Calculated properties

* Co2CuAl3 (space group Cmmm): PET-OMat-S (machine-learned potential) Hill-averaged shear modulus G_H 54.26 GPa, E_Hill 145.4 GPa, Voigt-Reuss-Hill Poisson ratio ν_VRH 0.340, longitudinal wave speed c_L in a polycrystal 6.117 km/s, polycrystalline shear wave velocity 3.013 km/s, Debye characteristic temperature from elastic data 438.1 K
* B2 CoHf (space group Pm-3m): HSE06 cell volume per atom 16.5 Å³/atom; vs measured: volume 15.84 Å³/atom (diffraction)
* Ga2Te5 (space group I4/m), +2.4% uniaxial strain along [001], other dimensions held: r2SCAN (remark: without LO-TO splitting) ω_max(Γ) 228 cm-1
* MoSi2-type Au2Al, (001) plane strained biaxially by +1%: EAM (force field) energy difference ΔE with respect to the unstrained lattice 0.803 meV atom⁻¹, average in-plane stress (σ_xx + σ_yy)/2 (tensile > 0) 0.777 GPa
* HgSe (space group P3221), uniaxially strained by -2.25% along [1-100], zero transverse strain: SCAN0 computed min. direct gap 2.837 eV; vs measured: unstrained HgSe (F-43m): band gap 0.0 eV (zero-gap material)
* AlSb (space group P63/mmc): rMS-RPBEl computed electronic band gap 0.00 eV; vs measured: AlSb (zincblende, F-43m): band gap 1.58 eV (300 K)
* Sc3C2 (space group R-3m): RPA@r2SCAN E_f -0.55 eV per atom
* Sn2AsS (space group R-3m): MACE-MPA-0 (machine-learned potential) cell volume per atom 24.4 Å³/atom
* Cs3F2Br (space group P-3m1), -4.5% equibiaxial strain in (10-10), other strain components zero: PBEsol ε_s 7.2
* NbV7Ru4 (space group Cm): MACE-MPA-0 (machine-learned potential) cell volume per atom 13.9 Å³/atom
* BaCrF6 (space group R-3): SevenNet-0 (machine-learned potential) c44 18.19 GPa, Voigt-Reuss-Hill Poisson ratio ν_VRH 0.164, longitudinal wave speed c_L in a polycrystal 2.822 km/s, polycrystalline shear wave velocity 1.790 km/s, Debye characteristic temperature from elastic data 216.2 K
* ordered NdNiGe0.5Si0.5 (space group P-6m2): PBEsol E_f -0.69 eV per atom
* Lu2CrAuC (space group P4/mmm), P = 4 GPa: SevenNet-0 (machine-learned potential) (remark: without LO-TO splitting) ω_max(Γ) 625 cm-1
* BaSrPdGa (space group R3m), P = 2 GPa: r2SCAN softest optical mode frequency at q = 0 (negative if unstable) 52.65 cm-1
* ZrPd2Cu (space group I4/mmm): HISS cell volume per atom 15.5 Å³/atom
* Ta2Ti2VN5 (space group P-6m2): HSE06 DOS near E_F (about ±0.2 eV) 0.362 states/eV per atom